Calculated properties

crystal & symmetry & theory & atomic volume [Å^3/atom] & observed \\
\hline
Au(SeO₃)Cl & P1̄, triclinic & r2SCAN+rVV10 & 17.5 & volume 17.79 Å³/atom (diffraction) \\
SrMg₅ & P6₃/mmc, hexagonal & r²SCAN & 28.0 & - \\
Tb₃CuGeSe₇ & P6₃, hexagonal & HSE06 & 23.4 & - \\
TaVO₅ & P4/n, tetragonal & r²SCAN & 13.0 & TaVO5 (Pnma): volume 16.19 Å³/atom (diffraction) \\
LaMgGa₄ & P6/mmm, hexagonal & r2SCAN+rVV10 & 20.2 & - \\
Y₄ZnSe₃ & I4/mmm, tetragonal & r²SCAN & 24.2 & - \\
CsIn₂Br₃ & Cmcm, orthorhombic & r2SCAN+rVV10 & 35.9 & - \\
Ba3Sn2O7 & I4/mmm & r2SCAN+rVV10 & 15.3 & - \\
CdBe2Se3 & Fdd2 & r²SCAN & 20.5 & - \\
SbS2 & C2/m & r2SCAN+rVV10 & 24.0 & - \\
GeNbSe₆ & P1̄, triclinic & r2SCAN+rVV10 & 23.4 & - \\
Y3InSe6 & Cmc21 & r2SCAN+rVV10 & 26.5 & - \\
CaHo₂ZrN₄ & Fmm2, orthorhombic & r²SCAN & 13.9 & - \\
CaFe2P2 & I4/mmm & r2SCAN+rVV10 & 15.7 & volume 14.84 Å³/atom (diffraction) \\
dysprosium nickel borocarbide & I4/mmm, tetragonal & r²SCAN & 10.7 & - \\
Sr₃Ga₂O₆ & R3̄m, rhombohedral & r²SCAN & 16.2 & - \\